Simulation summary

1. BaIrAs (P213): r²SCAN+rVV10 density 9.07 g/cm³, energy above competing phases -18 meV/atom, cohesive energy 5.21 eV/atom, states at Fermi level 0.261 per eV per atom
2. NaTaO3 (R3c): r²SCAN, for one domain at 0 K size of the longitudinal piezoelectric coefficient d along c 25.1 pC/N
3. Rb2KTlCl4 (R-3m): r²SCAN+rVV10 energy of formation -2.00 eV per atom
4. CsTiTcAs2 (I-4m2): r2SCAN energy of formation -0.60 eV per atom
5. tetragonal BiOI: r2SCAN highest vibration at Γ, without the longitudinal shift 450 cm⁻¹, strongest Raman line between 120 and 400 cm⁻¹ 361 cm⁻¹, scattering efficiency of the strongest Raman line between 120 and 400 cm⁻¹ 262.7 10⁻⁹ per cm and steradian, scattering efficiency of all the Raman lines between 120 and 400 cm⁻¹, longitudinal ones aside 380.9 10⁻⁹ per cm and steradian, share of the strongest Raman line between 120 and 400 cm⁻¹ in the spectrum's area 8 %
6. AlSiCN (P3m1): r2SCAN density 3.24 g/cm³, cohesive energy 6.10 eV/atom
7. GaS (C2/m): r²SCAN, of the electrons alone refractive index 2.505, birefringence 0.459 [experimental value: GaS (P63/mmc): refractive index 2.715 (at 633 nm)]
8. rock salt LaTe (Fm-3m): r2SCAN phonon-limited resistivity at 300 K along the best direction in r2SCAN 29.60 μΩ cm
9. Nb4CoGe (I422): r2SCAN density 8.54 g/cm³, cohesive energy 6.01 eV/atom, states at Fermi level 0.933 per eV per atom
10. SnO (Pca21): r²SCAN+rVV10 lowest optical vibration at Γ 81 cm⁻¹, highest vibration at Γ, with the longitudinal shift 607 cm⁻¹
11. ReAl2 (P6222), spin polarization neglected: r2SCAN energy of formation -0.33 eV per atom
12. V2O5 (Pmmn): PBE0 volume 13.8 Å³ per atom [experimental value: volume 12.91 Å³/atom (diffraction)]
13. Ca3Ga2Si3O12 (Ia-3d): r2SCAN volume 10.8 Å³ per atom [experimental value: volume 10.85 Å³/atom (diffraction)]
14. SrCd3 (Cmcm): r2SCAN density 6.61 g/cm³, energy above competing phases 9 meV/atom, cohesive energy 1.57 eV/atom, states at Fermi level 0.54 per eV per atom
15. Rb6HCl3 (P3m1): r²SCAN+rVV10 density 2.38 g/cm³, energy above competing phases 31 meV/atom, cohesive energy 2.51 eV/atom, states at Fermi level 0.17 per eV per atom
16. LiTiIr2 (P4/mmm), element: Ir: r²SCAN, initial state alone mean initial-state estimate of the Ir 4f7/2 binding energy 59.48 eV
17. K3Si3B2O10Cl (P1): r2SCAN net moment 0.00 μB per atom
18. Lu2PbC (P63/mmc): r2SCAN energy of formation -0.69 eV per atom
19. LiN (Immm): r²SCAN+rVV10 calculated band gap 0.00 eV
20. Mg6AuPb2 (P-62m): r2SCAN volume 22.6 Å³ per atom
21. LiMg2Au (F-43m): r2SCAN share of sunlight that a flat surface absorbs 23 %, plasmonic quality −ε1/ε2 at 633 nm 0.76, reflectance at 633 nm 66 %, transmittance of daylight through a film 10 nm thick 28 %, contrast of the reflectance between polarisations at 633 nm 0 points, ratio of the second-greatest to the greatest of the three principal plasma energies 1
22. ZrSb2 (P4/nmm): r²SCAN+rVV10 width of the hyperbolic range of photon energy 0.00 eV, chroma C* 3, lightness L* 80, redness a* 0.00, yellowness b* 3, least plasma energy over polarisations 2.15 eV
23. Lu2PI2 (P-3m1): r²SCAN+rVV10 energy of formation -1.64 eV per atom
24. Sr2Sb2O2Se3 (C2/m): evGW0 from r²SCAN least direct gap by evGW0 1.54 eV [experimental value: Sr2Sb2O2Se3 (P21/c): optical gap 1.72 eV (at an unstated temperature, by diffuse reflectance, on a powder)]
25. Ac2AsTe (P63/mmc): PBEsol net moment 0.00 μB per atom
26. KLaTiO4 (P4/nmm): HSE06 energy of formation -3.10 eV per atom
27. KRu2As2 (I4/mmm): r2SCAN net moment 0.00 μB per atom
28. Th2CN (R-3m): r2SCAN mean linear thermal expansion at 300 K in the full quasi-harmonic approximation by r2SCAN 6.5 10⁻⁶/K, share of the other modes' expansion at 300 K that stiffening modes cancel, by r2SCAN 0.0 %
29. WMoO6 (P1): r²SCAN+rVV10 calculated band gap 2.12 eV
30. Ba2HfNbO6 (P4/mmm): r²SCAN+rVV10 width of the clear window above the lowest plasmon 2.83 eV, width of the hyperbolic range of photon energy 0.53 eV, chroma C* 14, lightness L* 47, redness a* -2, yellowness b* 14
31. RbSrBi (P4/nmm), temperature: 300: Boltzmann equation in r²SCAN+rVV10 mean lattice thermal conductivity in r2SCAN with dispersion forces at 300 K 0.65 W/(m K)
32. demicheleite-(I) (BiSI) (Pnma): r²SCAN+rVV10 static permittivity 38.8